DFT results

AlBN2 in Cm, neutral B-on-Al antisite (4-fold site), 32-atom cell, from the pure elements / GGA-PBE / defect formation energy: 1.3 eV
Bi3SbTe6 in Cm, monoclinic, nanosheet, 1 layer / DFT-LDA / ionization potential: 5.3 eV
Heusler ScCu2In in Fm-3m, (110) surface, 6.8 Å film / GGA-PBE / work function: 4.1 eV
TaNbAl6 in C2/m, monoclinic / GGA-PBEsol / lattice constant a: 9.353 Å / lattice constant b: 3.826 Å / lattice constant c: 7.652 Å / density: 5.791 g/cm³ / mean distance to the nearest neighbour: 2.703 Å / β of the conventional cell: 114.1 °
NaCl-type rubidium bromide / SCAN (remark: doubtful: it includes the strain energy of another functional's geometry) / energy of formation: -2.1 eV per atom [experiment: formation enthalpy -389 kJ/mol (298 K)]
FeCoNi in I4mm, tetragonal, (100) surface plane, 3.7 Å film / BLYP / density of states within about 0.2 eV of the Fermi level: 1.192 states/eV per atom / spin polarisation near the Fermi level: -75.62 % / largest spin moment on one atom: 2.925 μB
rhombohedral Ca3SiO5 in R3m, S substituting for O (site 1 of 9), 1 in 15 / SevenNet-l3i5 (machine-learned potential) / substitution energy: 3.3 eV
Hf3Ta5C5 in Cm, monoclinic / GGA-PBEsol / energy of formation: -0.7 eV per atom
BaMnGe in P4/nmm, tetragonal / revTPSS / density of states within about 0.4 eV of the Fermi level: 0.797 states/eV per atom / spin polarisation near the Fermi level: -30.52 % / largest spin moment on one atom: 2.368 μB [experiment: ordered moment 3.7 μB (powder, for Mn, neutron diffraction)]
Ca3BN3 in P4/mmm, tetragonal, (110) surface plane, 7.6 Å film / DFT-LDA / electron affinity: 2.4 eV
MgCd2ZnSe4 in Amm2, orthorhombic, Al_Mg defect, 1 in 4 / r2SCAN meta-GGA / calculated widest gap near the Fermi level: 1.485 eV / calculated gap between filled and empty levels: 0.000 eV
Si5C4Ge in Cm, monoclinic, P_Si defect (site 2 of 5), 1 in 15 / SevenNet-0 (machine-learned potential) / substitution energy: 0.9 eV
zinc-blende CdSe in F-43m, (110) surface, 4.4 Å film / GGA-PBEsol / ionization potential: 5.8 eV [experiment: CdSe (wurtzite, P63mc): ionisation energy 6.62 eV ((110) face, photothreshold)]
PbZrS2F2 in P4mm, tetragonal / PBE+D3(BJ) / calculated band gap: 1.6 eV
Y2Nb2N4SeS in P-6m2, hexagonal, C_N defect (3-fold site), 25% C / WC / calculated gap between filled and empty levels: 0.000 eV
HfTa2NbC4 in C2/m, monoclinic / GGA-PBEsol / density of states within about 0.4 eV of the Fermi level: 0.301 states/eV per atom
W2Mo in Fmmm, orthorhombic, (010) surface plane, 8.9 Å film / GGA-PBEsol / work function: 4.9 eV
strontium magnesium fluoride (SrMgF4) in Cmc21, orthorhombic, (010) surface plane, 22.1 Å film / SevenNet-l3i5 (machine-learned potential) / surface energy: 0.4 J/m²
MoWTe4 in C2/m, monoclinic, nanosheet, 2 layers / rVV10 / cleavage energy: 0.5 J/m²
SnGe2Se2Te in P3m1, trigonal, Ga_Sn defect, 1 in 4 / GGA-PBE / calculated widest gap near the Fermi level: 0.375 eV / calculated gap between filled and empty levels: 0.000 eV
Sb4Se3Te3 in P-1, neutral Se-on-Te antisite (6-fold site), 30-atom cell / HSE06@PBE (remark: doubtful: the k-points may have missed a band edge, or a crossing of bands) / calculated gap between filled and empty levels: 0.079 eV
cesium triiodide (CsI3) in Pnma, orthorhombic, Te_I defect (4-fold site), 4.17% Te / GGA-PBE / net spin moment of the cell: 1 μB / largest spin moment on one atom: 0.179 μB
WMoS2Te2 in Cm, monoclinic / DFT-LDA / mean electron mass: 0.54 electron masses
stishovite (SiO2) in P42/mnm, (100) surface, 8.5 Å film / GGA-PBE / mean distance to the nearest neighbour: 1.743 Å / distance between the film's outermost nuclei: 8.147 Å / shortest distance between two atoms: 1.698 Å
Si2CGe in R3m, rhombohedral, Si_C^{0} defect, 28-atom cell, from the pure elements / AM05 (remark: doubtful: it includes the strain energy of another functional's geometry) / defect formation energy: -0.3 eV
InGaN2 in P-4m2, tetragonal, V_In^{0} defect, 32-atom cell / HSE06@PBE / net spin moment of the cell: 3 μB / largest spin moment on one atom: 0.230 μB
WNb in Cmmm, (100) surface, 6.4 Å film / DFT-LDA / mean distance to the nearest neighbour: 2.631 Å / distance between the film's outermost nuclei: 4.743 Å / shortest distance between two atoms: 2.595 Å
VMoN2 in P-6m2, hexagonal, Ru_Mo defect, 1 in 8 / GGA-PBEsol (remark: doubtful: the average over energy may be far from the value at the Fermi level itself, and can even change the other way) / density of states within about 0.4 eV of the Fermi level: 0.500 states/eV per atom
Al2Cu in P-3m1, trigonal, (10-10) surface plane, 5.0 Å film / GGA-PBE / calculated band gap: 0.0 eV [experiment: bulk Al2Cu (Al2Cu type, I4/mcm): band gap 0 eV (a metal, no gap)]
Mg7Ge7C2N12 in P-1, triclinic, close pair / PET-OMat-S (machine-learned potential) / interaction energy of the pair (negative for attraction): 0.114 eV
InGaSSe in R3m, rhombohedral / PBE+D3(BJ) / lattice constant a: 3.804 Å / lattice constant c: 24.01 Å / density: 4.895 g/cm³ / mean distance to the nearest neighbour: 2.512 Å / mean spacing of the layers: 8.003 Å
CoFe in P2/c, monoclinic, (001) surface plane, 3.4 Å film / PET-OMat-S (machine-learned potential) / surface energy: 2.5 J/m²